Task: estimate the HSE06 result for orthorhombic BaNb$_2$O$_6$ (barium metaniobate) [#51].
Answer: calculated lowest direct bandgap 3.90 eV and calculated band gap in the presence of spin-orbit coupling 3.29 eV
As measured, BaNb2O6 (C2221) has a band gap of 3.84 eV (powder, diffuse reflectance) and a band gap of 3.77 eV (powder, diffuse reflectance).

Task: estimate the HSE06 result for orthorhombic GdBiSe$_3$ [#62].
Answer: calculated band-gap energy 1.94 eV

Task: estimate the r2SCAN result for a neutral O vacancy in Na3CdRh8O16 [Pm].
Answer: total magnetic moment change ΔM upon vacancy formation -1.12 μB

Task: estimate the r2SCAN result for tetragonal Li$_8$Mg$_{48}$Sc$_7$GaO$_{64}$ [#139].
Answer: volume 9.3 Å³/atom

Task: estimate the r2SCAN+rVV10 result for cubic Cd$_3$ZnS$_4$ [#215].
Answer: mass density 4.69 g/cm3, formation energy with respect to competing phases 12 meV atom⁻¹ and E$_{coh}$ per atom 3.07 eV/atom

Q: What does r2SCAN give for tetragonal Rh$_2$Be$_2$Zn [#139]?
A: The volume is 11.2 Å³/atom.

Task: estimate the r2SCAN result for alpha-lithium nitridoborate.
Answer: clamped-ion permittivity ε$_∞$ computed with the r2SCAN functional 3.64

Q: What does DD-r2SCANH give for CaAl2O4 [P21/m]?
A: The offset of the lowest direct gap above the band gap computed with DD-r²SCANH is 0.00 eV.

Task: estimate the DD-RSH-CAM with spin-orbit coupling result for orthorhombic TlAgSe [#62].
Answer: calculated band-gap energy 0.91 eV

Q: What does HSE06 give for orthorhombic GaO (gallium monoxide) [#44]?
A: The calculated band-gap energy is 2.94 eV.

Q: What does r2SCAN give for BaAu2SnS4 [C2221]?
A: The mass density is 6.19 g/cm3, the formation energy with respect to competing phases is -26 meV atom⁻¹ and the E$_{coh}$ per atom is 3.90 eV/atom.
In experiments on it, the density is 6.34 g/cm³ (orthorhombic, calculated from lattice parameters).

Q: What does r2SCAN give for kotulskite (palladium monotelluride)?
A: The γ (most stable face and termination) is 0.30 J m-2 and the work function of the most stable termination of the lowest-energy surface is 4.90 eV.